{"compound": "titanium nitride", "space_group": "P6₃/mmc, no. 194", "method": "PBEsol", "density of states within about 0.2 eV of the Fermi level [states/eV per atom]": 0.352}
{"compound": "lanthanum silver oxysulfide", "space_group": "P3m1, no. 156", "system": "biaxial ε_∥ = -0.8%, (0001) plane", "experiment": "unstrained LaAgOS (P4/nmm): density = 6.3 g/cm³ (directly measured, not from X-ray cell, measured density)", "method": "PBE", "lattice constant a [Å]": 4.163, "lattice constant c [Å]": 5.878, "density [g/cm³]": 5.550, "mean distance to the nearest neighbour [Å]": 2.403, "shortest distance from O to its first shell of neighbours [Å]": 2.403, "longest distance from O to its first shell of neighbours [Å]": 2.403}
{"compound": "Nb1 W1", "space_group": "Cmmm, no. 65", "method": "r2SCAN", "lowest optical phonon at the zone centre (negative if imaginary) [cm⁻¹]": 169.3}
{"compound": "K5 Na1 S3", "space_group": "P6̄2m, no. 189", "method": "PBE", "formation energy [eV/atom]": -0.9}
{"compound": "ilmenite-type magnesium metastannate", "system": "at 2.5 GPa", "method": "PBEsol", "hole mass (harmonic mean over directions) [m_e]": 1.851}
{"compound": "zinc-blende lead telluride", "method": "GFN1-xTB (tight binding)", "energy relative to the rocksalt structure [meV/atom]": 266.1}
{"compound": "Pb4 S5 Sb2 Te2", "space_group": "R3̄m, no. 166", "method": "r²SCAN+rVV10", "mean electron effective mass [m_e]": 0.13}
{"compound": "Co1 Ni1 Pd2", "space_group": "Cm, no. 8", "method": "MACE-MPA-0 (machine-learned potential)", "volume [Å³/atom]": 13}
{"compound": "As1 Br4 Cs1", "space_group": "Cmmm, no. 65", "method": "PET-OMAD-S (machine-learned potential)", "lowest optical phonon at the zone centre (negative if imaginary) [cm⁻¹]": -81.60}
{"compound": "Cu1 Ni1 Ru2", "space_group": "Pmmm, no. 47", "method": "PBEsol", "formation energy [eV/atom]": 0.3}
{"compound": "zinc-blende CdTe", "space_group": "F-43m", "experiment": "band gap = 1.49 eV (300 K)", "method": "GW (G₀W₀@PBE)", "theoretical band gap [eV]": 1.2}
{"compound": "WFeP8", "space_group": "P-31c", "method": "PBE", "lattice constant a [Å]": 6.183, "lattice constant c [Å]": 8.764}
{"compound": "Hf1 Nb1 O8 Zr2", "space_group": "Cm, no. 8", "method": "r2SCAN", "mean distance from the Nb site to its 6 nearest neighbours [Å]": 2.051}
{"compound": "Al8 Co4 Hf1", "space_group": "I4/mmm, no. 139", "method": "PBEsol", "formation energy [eV/atom]": -0.5}
{"compound": "ordered Hf₀.₅Zr₀.₅B", "space_group": "Pmc2₁, no. 26", "method": "PBEsol", "volume [Å³/atom]": 13}
{"compound": "NiAs-type molybdenum mononitride", "space_group": "P6₃/mmc, no. 194", "experiment": "MoN (P63mc): volume = 10.01 Å³/atom (diffraction)", "method": "optB88-vdW", "volume [Å³/atom]": 10}